First-principles data

When tetragonal Ti4CuZn (P4/mmm, no. 123) is calculated with r2SCAN+SOC, the near-Fermi-level density of states (DOS, window half-width ≈ 0.2 eV) is 0.745 states/eV per atom.
We ran optB86b-vdW on orthorhombic Ba2Au2SnSbGe4 (Amm2, no. 38) and found that its near-Fermi-level density of states (DOS, window half-width ≈ 0.2 eV) is 0.329 states/eV per atom.
When hexagonal Ag5In (P-6m2, no. 187) is calculated with LDA, the near-Fermi-level density of states (DOS, window half-width ≈ 0.2 eV) is 0.263 states/eV per atom.
We ran OFR2 on orthorhombic WMo2Pt (Ama2, no. 40) and found that its near-Fermi-level density of states (DOS, window half-width ≈ 0.2 eV) is 0.936 states/eV per atom.
We ran BLYP on tetragonal Au2AgZn (P4/mmm, no. 123) (at 12 GPa) (remark: doubtful: it relaxed to a cell whose proportions differ from the given one's by over 8%) and found that its near-Fermi-level density of states (DOS, window half-width ≈ 0.2 eV) is 0.265 states/eV per atom and its average vF is 11.71 10⁵ m/s.
When Sn4CGe3 (P-4m2) is calculated with MS2, the near-Fermi-level density of states (DOS, window half-width ≈ 0.2 eV) is 0.127 states/eV per atom.
When tetragonal Mg3Sc4Ru (P4/mmm, no. 123) is calculated with SOGGA11, the near-Fermi-level density of states (DOS, window half-width ≈ 0.2 eV) is 0.796 states/eV per atom.
When tetragonal LuAu4 (I4/mmm, no. 139) (in the LaAu4 lattice) is calculated with r²SCAN, the near-Fermi-level density of states (DOS, window half-width ≈ 0.2 eV) is 0.390 states/eV per atom.
We ran HISS on trigonal Co2Zn2Si (P-3m1, no. 164) (in the Co2Al2Si lattice) and found that its near-Fermi-level density of states (DOS, window half-width ≈ 0.2 eV) is 0.302 states/eV per atom.
We ran PBEsol on cubic MgTaRh2 (Fm-3m, no. 225) and found that its near-Fermi-level density of states (DOS, window half-width ≈ 0.2 eV) is 0.751 states/eV per atom, its average vF is 3.113 10⁵ m/s, its intraband plasma frequency ωp (isotropic average) is 3.912 eV and its ⟨ρλ⟩ (orientational average) is 11.86 10⁻¹⁶ Ω m².
When InGa (P4/mmm) (on the lattice of InSn) is calculated with r²SCAN, the near-Fermi-level density of states (DOS, window half-width ≈ 0.2 eV) is 0.456 states/eV per atom.
As measured, unstrained MnCo2Ge (Fm-3m) has an ordered moment of 3.25 μB (for Mn, XMCD). When cubic MnCo2Ge (Fm-3m, no. 225) (ε_biax = -4.5% in the (001) plane) is calculated with r2SCAN+SOC, the near-Fermi-level density of states (DOS, window half-width ≈ 0.2 eV) is 0.311 states/eV per atom, the largest local magnetic moment (spin contribution) is 3.197 Bohr magnetons and the maximum absolute local orbital moment is 0.019 Bohr magnetons.
When tetragonal LaAg2GeSi (I4mm, no. 107) (ε_biax = -1.2% in the (001) plane) is calculated with HISS, the near-Fermi-level density of states (DOS, window half-width ≈ 0.2 eV) is 0.178 states/eV per atom, the strain-induced change in total energy is 3.096 meV per atom and the average in-plane stress (tensile positive) is -2.167 GPa.
When CrB-type tantalum monoboride (+0.75% uniaxial strain parallel to [001]) is calculated with HSE06, the near-Fermi-level density of states (DOS, window half-width ≈ 0.2 eV) is 0.187 states/eV per atom, the average vF is 7.314 10⁵ m/s, the strain-induced change in total energy is 0.951 meV per atom and the uniaxial stress σ (positive in tension) is 3.726 GPa.
We ran PBEsol+SOC on BaRuFeO6 (P312) (remark: doubtful) and found that its near-Fermi-level density of states (DOS, window half-width ≈ 0.2 eV) is 0.445 states/eV per atom, its largest local magnetic moment (spin contribution) is 1.690 Bohr magnetons and its maximum absolute local orbital moment is 0.038 Bohr magnetons.
We ran r2SCAN+SOC on tetragonal KRh2P2 (I4/mmm, no. 139) and found that its near-Fermi-level density of states (DOS, window half-width ≈ 0.2 eV) is 0.294 states/eV per atom.